AuB<sub>3</sub>As<sub>3</sub> (#6) / PBE / formation enthalpy 0.4 eV per atom
TiSnS4 (Cmmm) / MACE-MPA-0 (machine-learned potential) / volume 22 A^3/atom
K<sub>3</sub>W<sub>4</sub>N<sub>12</sub> (#229), 8 GPa / PBEsol / lattice constant a 7.868 Å / volumetric mass density 6.960 g/cc / mean nearest-neighbour distance 2.096 Å / average of the 2 shortest interatomic distances from the N site 1.967 Å
Au<sub>2</sub>FI (#38) / PBE+D3(BJ) / volumetric mass density 10.54 g/cc / mean nearest-neighbour distance 2.489 Å / lattice constant a 3.644 Å / unit-cell edge length b 5.970 Å / c 7.818 Å / average of the 2 shortest interatomic distances from the F site 2.308 Å
HfZrGe<sub>2</sub>Se<sub>8</sub> (#21), lattice parameters set to HfZrTi<sub>2</sub>Se<sub>8</sub> values / PBE / electronic density of states near the Fermi level (within about 0.4 eV) 0.535 states/eV per atom
WMoSe<sub>4</sub> (#187) / LDA / effective mass of electrons 0.47 m_e
RuSe<sub>2</sub> (#58) / CHGNet 0.3.0 (machine-learned potential) / volume 19 A^3/atom; vs experimental value: RuSe2 (Pa-3): volume = 17.41 Å³/atom (diffraction)
SnReS<sub>2</sub>Se<sub>2</sub> (#156), -1% uniaxial strain parallel to [11-20] / PBE+D3(BJ) / volume 21 A^3/atom
BaSrZrPbO<sub>6</sub> (#47), lattice parameters set to BaSrZrTiO<sub>6</sub> values / r2SCAN (remark: doubtful) / reciprocal of the direction-averaged inverse hole effective mass 0.706 m_e
W<sub>4</sub>GaSe<sub>8</sub> (#216) / PBE / volume 21 A^3/atom
ZrTiSe4 (P21) / SevenNet-0 (machine-learned potential) / formation enthalpy -1.1 eV per atom
ZrMnCoAl (F-43m) / PBE / calculated bandgap energy 0.0 eV
WMo3O8 (P-6m2), +2% uniaxial strain along [1-100] / LDA / reciprocal of the direction-averaged inverse hole effective mass 0.510 m_e
delta-TiH<sub>2</sub> / PBEsol / electronic density of states near the Fermi level (within about 0.2 eV) 0.564 states/eV per atom / ⟨v<sub>F</sub>⟩ 1.942 10⁵ m/s
HfZrCr<sub>4</sub>N<sub>6</sub> (#156) / PBEsol / volume 10 A^3/atom
alpha-Ta, +3% (110) biaxial strain / PET-OMat-S (machine-learned potential) / volume 19 A^3/atom; vs experimental value: unstrained Ta (Im-3m): volume = 18.01 Å³/atom (diffraction)